| crystal | symmetry | system | expt. | method | calculated min. direct gap [eV] |
|---|---|---|---|---|---|
| argutite (germanium oxide) | - | under 8 GPa | GeO2 (rutile, P42/mnm) at ambient pressure: optical gap = 5.35 eV (direct-allowed transition) | PBE | 1.559 |
| CuAu-ordered GaAlAs2 | P-4m2 | - | - | GW (G₀W₀@PBE) | 1.904 |
| B3 beryllium telluride | - | under 2 GPa | BeTe (F-43m) at ambient pressure: smallest direct gap = 4.2 eV | PBEsol | 3.562 |
| cubic cadmium(II) fluoride | - | - | smallest direct gap = 8.7 eV | LDA | 3.252 |
| B2AsSb | R3m | -1.5% uniaxial strain along [0001] | - | PBE0@PBE | 2.721 |
| MgHg2S3 | I-4m2, #119 | - | - | LDA | 0.429 |
| zinc-blende carborundum | - | - | smallest direct gap = 6.0 eV (cubic, 300 K) | HSEsol | 5.698 |
| rock-salt calcium monotelluride | - | -1% equibiaxial strain in (111) | - | HSE06 | 3.419 |